First-principles data

MACE-MPA-0 (machine-learned potential) gives BeAg2SiTe4 (I-42m) an elastic modulus C44 of 17.05 GPa, an isotropic Poisson ratio (VRH) of 0.351, a longitudinal sound velocity v_l (polycrystalline) of 3.340 km s⁻¹, a polycrystalline shear wave velocity of 1.601 km s⁻¹ and an elastic-constant Debye temperature T_D of 174.7 K.
rSCAN gives YTaN2O (P4mm) (on the lattice of LaTaN2O) a calculated electronic band gap of 0.89 eV. When unstrained YTaN2O (alloy, Pnma) is measured, the band gap is 2.1 eV (diffuse reflectance).
TM gives the titanium vanadium oxide TiVO4 (Pmn21) a total magnetic moment per atom of 0.17 Bohr magnetons per atom.
MACE-MPA-0 (machine-learned potential) gives the lanthanum tin oxide La2SnO2 (I4/mmm) a lowest optical-branch frequency at the BZ center (negative for an imaginary mode) of 43.58 cm-1.
PBEsol predicts that BaSrO4 (C2/m) (at 12 GPa) has an electron effective mass of 0.54 mₑ.
SCAN gives the lead magnesium sulfide Pb3MgS4 (P4/mmm) (biaxially strained by +1% in the (001) plane) an electron effective mass of 0.17 mₑ.
evGW0@PBEsol gives Pb2SnO4 (I4/mmm) (at 12 GPa) a calculated minimum direct energy gap of 2.729 eV.
CHGNet 0.3.0 (machine-learned potential) gives Mn4Ni5 intermetallic (I4/mmm) (ε_biax = +3% in the (001) plane, all other strains zero) (remark: not the ground state) an E_strain of 12.64 meV/atom and a ⟨σ_∥⟩ (tension positive) of 5.680 GPa.
HSE06+D3(BJ) gives C10H6Tl2F4N4 (C2/m) (pressure: 3 GPa) an average volume per atom of 10.8 Å³ per atom.
MS0 predicts that NbWCo9Cu intermetallic (R3m) has a total magnetic moment per atom of 0.82 Bohr magnetons per atom.
QSGW gives bcc SF6 (Im-3m) a calculated electronic band gap of 14.36 eV.
HSE06 gives the strontium lead oxide Sr4PbO5 (I4/mmm) a calculated electronic band gap of 1.59 eV.